Computed values

With MACE-MPA-0+D3(BJ) (machine-learned potential), we obtain for SiO2 (Cmce) (+1% uniaxial strain along [010]) an atomic volume of 17.5 Å3/atom. As measured, unstrained SiO2 (P3221) has a volume of 12.58 Å³/atom (298 K, diffraction).
With PET-OMat-S (machine-learned potential), we obtain for Si2CGe (I-42d, #122) (-1.5% (100) biaxial strain) an atomic volume of 14.8 Å3/atom.